Simulation summary

- Cs₂SbBr₆ (#225): r2SCAN+rVV10 volume 34.8 Å³/atom
- RuCu4Zn2 (R-3m): r²SCAN volume 12.3 Å³/atom
- CsFeO₂ (#46): r2SCAN+U volume 18.6 Å³/atom
- CsKZrF6 (F-43m): r2SCAN0 volume 21.8 Å³/atom
- LuMg₂ (#139): r²SCAN volume 24.6 Å³/atom
- spinel zinc gallium oxide: r2SCANh volume 10.2 Å³/atom
- Lu(OH)₂Cl (#11): r2SCAN+rVV10 volume 11.3 Å³/atom; vs measured: volume = 11.46 Å³/atom (140 K, diffraction)
- NaCoSe (Pmma): r²SCAN volume 18.4 Å³/atom